Computed values

lithium metatitanate (Li$_{2}$TiO$_{3}$) in C2/c
functional: DFT-HSE06
calculated energy gap: 4.14 eV

Bi$_{2}$GaI$_{4}$ in P$\bar{4}$2$_{1}$m
functional: r2SCAN+rVV10
calculated energy gap: 0.00 eV

BaHfGeO$_{5}$ in C2/c
functional: DFT-r2SCAN
calculated energy gap: 4.23 eV

Cs$_{2}$Al$_{2}$CH$_{2}$Te$_{3}$ in P2/c
functional: DFT-HSE06
calculated energy gap: 3.02 eV

LaZnPO in P4/nmm
functional: r2SCAN+rVV10
calculated energy gap: 0.88 eV
measured: band gap 1.5 eV (approximate)

cadmium telluride (CdTe)
functional: DFT-HSE06
calculated energy gap: 1.57 eV
measured: band gap 1.44 eV (cubic, direct)

In$_{4}$Al$_{15}$BAs$_{20}$ in P1
functional: DFT-HSE06
calculated energy gap: 2.06 eV

Al$_{7}$Sn$_{2}$GeSiSb$_{7}$ in P3m1
functional: DFT-HSE06
calculated energy gap: 0.69 eV

LiIn$_{3}$GaP$_{3}$TeS in Imm2
functional: r2SCAN+rVV10
calculated energy gap: 0.58 eV

C$_{2}$H$_{6}$B$_{2}$F$_{2}$ in P$\bar{1}$
functional: DFT-HSE06
calculated energy gap: 4.26 eV

B$_{2}$Te$_{2}$O$_{9}$ in P2/c
functional: DFT-HSE06
calculated energy gap: 4.24 eV

D022 tantalum trialuminide
functional: DFT-r2SCAN
calculated energy gap: 0.00 eV
measured: band gap 0 eV (metallic, no gap)

Ag2ZnPtO4 in P2/c
functional: DFT-HSE06
calculated energy gap: 2.25 eV

MgZnBr$_{4}$ in P2/m
functional: DFT-HSE06
calculated energy gap: 4.64 eV

C$_{14}$H$_{24}$ in C2/m
functional: HSE06+D3
calculated energy gap: 3.81 eV

La$_{2}$AcTaNb$_{2}$O$_{12}$ in Cc
functional: DD-r2SCANH with spin-orbit coupling
calculated energy gap: 5.19 eV

Mg$_{2}$SeS in P4/mmm
functional: evGW0
calculated energy gap: 4.14 eV

Ta8InSn in R-3m
functional: DFT-r2SCAN
calculated energy gap: 0.00 eV

Cu$_{2}$BeGeSe$_{4}$ in I$\bar{4}$2m
functional: DFT-HSE06
calculated energy gap: 0.71 eV

Pb4TeF6 in R-3m
functional: DFT-HSE06
calculated energy gap: 2.41 eV

CuGaGe2P4 in Pc
functional: DFT-HSE06
calculated energy gap: 1.27 eV

Sn$_{2}$SiS$_{4}$ in Pnma
functional: DFT-r2SCAN
calculated energy gap: 1.79 eV
measured: Sn2SiS4 (monoclinic, P21/c): band gap 2.0 eV

CdGe6Te7 in R3
functional: DFT-HSE06
calculated energy gap: 0.53 eV

BaGe2Te3Se2 in Fd-3m
functional: G0W0 with spin-orbit coupling
calculated energy gap: 1.50 eV

CdZn$_{3}$(CN$_{2}$)$_{4}$ in C2
functional: DFT-HSE06
calculated energy gap: 4.42 eV

Mg$_{2}$GaSbTe$_{2}$ in P3m1
functional: DFT-HSE06
calculated energy gap: 1.18 eV

Hg$_{2}$Be$_{9}$Te$_{9}$ in P3m1
functional: DFT-HSE06
calculated energy gap: 1.38 eV

Sc$_{4}$TaNb$_{3}$O$_{16}$ in Pmm2
functional: DFT-PBEsol
calculated energy gap: 2.71 eV

zircon (ZrSiO$_{4}$)
functional: DFT-HSE06
calculated energy gap: 6.49 eV
measured: band gap 6.5 eV (body-centred tetragonal, approximate)

strontium tetraborate (SrB$_{4}$O$_{7}$) in Pmn2$_{1}$
functional: DFT-HSE06
calculated energy gap: 9.22 eV
measured: optical gap 10.33 eV (orthorhombic Pmn21, optical absorption edge)

titanium nitride bromide (TiNBr) in P4/nmm
functional: DFT-HSE06
calculated energy gap: 1.56 eV

K6NaCaSc(CN2)6 in P2/m
functional: DFT-HSE06
calculated energy gap: 4.56 eV